Computed values

Y4Ru3Zn in P4/mmm, #123 | r²SCAN | bulk resistivity at room temperature: 13.0 micro-ohm cm
Ti4N3 in Cmmm, #65 | r²SCAN | bulk resistivity at room temperature: 30.0 micro-ohm cm
LaRu2Si2 in I4/mmm | r²SCAN | bulk resistivity at room temperature: 17.0 micro-ohm cm
YNi12B6 in R-3m | r²SCAN | bulk resistivity at room temperature: 24.0 micro-ohm cm
LaNi2Al3 in Cmcm, #63 | r²SCAN | bulk resistivity at room temperature: 23.0 micro-ohm cm
SrPt3P in P4/nmm, #129 | PBEsol with spin–orbit coupling | bulk resistivity at room temperature: 92.0 micro-ohm cm
MgTi3N in Pm-3m, #221 | r²SCAN | bulk resistivity at room temperature: 39.0 micro-ohm cm
W3Mo in P4/mmm, #123 | r²SCAN | bulk resistivity at room temperature: 5.5 micro-ohm cm
CuAuSn in I4/mmm, #139 | r²SCAN | bulk resistivity at room temperature: 11.0 micro-ohm cm
hcp osmium | r²SCAN | bulk resistivity at room temperature: 7.3 micro-ohm cm; vs experimental value: resistivity = 9.09 μΩ cm (273 K, electrical conductivity)
SrMg2Pd in Cmcm | r²SCAN | bulk resistivity at room temperature: 17.0 micro-ohm cm
YPd2Si in Pnma, #62 | r²SCAN | bulk resistivity at room temperature: 64.0 micro-ohm cm
Cu6Sn5 in C2/c, #15 | GGA-PBEsol | bulk resistivity at room temperature: 11.0 micro-ohm cm; vs experimental value: resistivity = 17.5 μΩ cm (polycrystal, 295 K, van der Pauw)
GaTi4N3 in P63/mmc, #194 | r²SCAN | bulk resistivity at room temperature: 49.0 micro-ohm cm
La2Ru2Zn3 in C2/m, #12 | r²SCAN | bulk resistivity at room temperature: 87.0 micro-ohm cm
Mn2RhPt in I4/mmm | GGA-PBEsol | bulk resistivity at room temperature: 24.0 micro-ohm cm
Li2PdGa in F-43m, #216 | r²SCAN | bulk resistivity at room temperature: 8.8 micro-ohm cm
ScOsGe in P-62m, #189 | r²SCAN | bulk resistivity at room temperature: 92.0 micro-ohm cm
PdTeI in P42/mmc | PBEsol with spin–orbit coupling | bulk resistivity at room temperature: 45.0 micro-ohm cm
CrZn8 in I4/mmm, #139 | GGA-PBEsol | bulk resistivity at room temperature: 12.0 micro-ohm cm
Y3Ni6Ga2 in Im-3m | r²SCAN | bulk resistivity at room temperature: 99.0 micro-ohm cm
Zr5C3N2 in R-3m, #166 | r²SCAN | bulk resistivity at room temperature: 13.0 micro-ohm cm
Ni5Al3 in Cmmm, #65 | r²SCAN | bulk resistivity at room temperature: 12.0 micro-ohm cm
MnPt in P4/mmm | GGA-PBEsol | bulk resistivity at room temperature: 11.0 micro-ohm cm; vs experimental value: resistivity = 21 μΩ cm (polycrystal, 300 K)
La2NiPtP2 in P-6m2, #187 | r²SCAN | bulk resistivity at room temperature: 42.0 micro-ohm cm
NiBi2 in C2/m, #12 | PBEsol with spin–orbit coupling | bulk resistivity at room temperature: 47.0 micro-ohm cm
GdRh3B2 in P6/mmm, #191 | GGA-PBEsol | bulk resistivity at room temperature: 33.0 micro-ohm cm
AgCr2Te4 in Fd-3m | GGA-PBEsol | bulk resistivity at room temperature: 61.0 micro-ohm cm
Heusler ScNi2Sn in Fm-3m | r²SCAN | bulk resistivity at room temperature: 42.0 micro-ohm cm
ScHfN2 in P4/mmm, #123 | PBEsol with spin–orbit coupling | bulk resistivity at room temperature: 9.3 micro-ohm cm
HfPtAl in P-62m | r²SCAN | bulk resistivity at room temperature: 63.0 micro-ohm cm
Y3Ni2Ge3 in Cmcm, #63 | r²SCAN | bulk resistivity at room temperature: 46.0 micro-ohm cm